First-principles data

Sc3InO6 (space group R-3), Pb substituting for Sc (site 1 of 2), 1 in 12 by PBE0 -> calculated largest gap near EF 2.456 eV, calculated occupied-unoccupied gap 1.693 eV, total spin magnetic moment of the cell 1 Bohr magnetons, maximum spin magnetic moment on a single atom 0.301 Bohr magnetons
rubidium strontium antimonide (RbSrSb) (space group P4/nmm, No. 129) by AM05 -> calculated largest gap near EF 1.151 eV, calculated occupied-unoccupied gap 1.151 eV
GaS (space group R-3m), Co substituting for S, 1 in 14 by rVV10 (remark: doubtful) -> calculated largest gap near EF 0.550 eV [measured: GaS (3-layer polytype, R-3m): band gap = 2.55 eV (film, room-temperature photoluminescence)]
KGeCl3 (space group P-1, No. 2), neutral chlorine monovacancy (2-fold site), 30-atom cell by PBEsol -> calculated largest gap near EF 2.241 eV, calculated occupied-unoccupied gap 0.876 eV
2H-WSe2, substitutional chromium impurity at the tungsten site, 1 in 8 by HSE06 -> calculated largest gap near EF 1.134 eV, calculated occupied-unoccupied gap 1.134 eV [measured: undoped WSe2 (P63/mmc): band gap = 1.2 eV (indirect)]
Pb6Cd2SeTe7 (space group Pm, No. 6) by r²SCAN -> calculated largest gap near EF 0.630 eV, calculated occupied-unoccupied gap 0.630 eV
Sn2TeS6 (space group P-31m, No. 162), substitutional nitrogen impurity at the sulfur site, 1 in 18 by r²SCAN -> calculated largest gap near EF 0.931 eV, calculated occupied-unoccupied gap 0.000 eV
GeSi11 (space group R3), N substituting for Ge, 1 in 4 by HSE06 -> calculated largest gap near EF 0.401 eV, calculated occupied-unoccupied gap 0.000 eV
hexagonal LaH3O3 (space group P63/m, No. 176), neutral native oxygen interstitial, 28-atom cell by r²SCANh -> calculated largest gap near EF 5.272 eV, calculated occupied-unoccupied gap 5.272 eV
AgSbS (space group Pnma, No. 62), substitutional oxygen impurity at the sulfur site, 1 in 8 by HSE06 -> calculated largest gap near EF 0.798 eV, calculated occupied-unoccupied gap 0.798 eV
RhPoBr, neutral rhodium monovacancy in a sheet, 36-atom cell by HISS -> calculated largest gap near EF 1.272 eV, calculated occupied-unoccupied gap 1.272 eV, total spin magnetic moment of the cell 1 Bohr magnetons, maximum spin magnetic moment on a single atom 0.395 Bohr magnetons
MgZn3Si2O8 (space group Imm2, No. 44) by evGW0@r²SCAN -> calculated largest gap near EF 5.190 eV, calculated occupied-unoccupied gap 5.190 eV
yttrium scandium oxide (Y3ScO6) (space group R-3, No. 148) by LDA -> calculated largest gap near EF 4.642 eV, calculated occupied-unoccupied gap 4.642 eV
Ga3Al2NP4 (space group Cm, No. 8), substitutional carbon impurity at the phosphorus site (site 1 of 4), 1 in 12 by r²SCAN -> calculated largest gap near EF 1.329 eV, calculated occupied-unoccupied gap 0.000 eV
ZnAl2O4 spinel (space group Fd-3m) by mTASK -> calculated largest gap near EF 6.114 eV, calculated occupied-unoccupied gap 6.114 eV
Rb2LiAlF6 (space group P-3m1), In substituting for Al, 1 in 6 by HSE06 -> calculated largest gap near EF 8.502 eV, calculated occupied-unoccupied gap 8.502 eV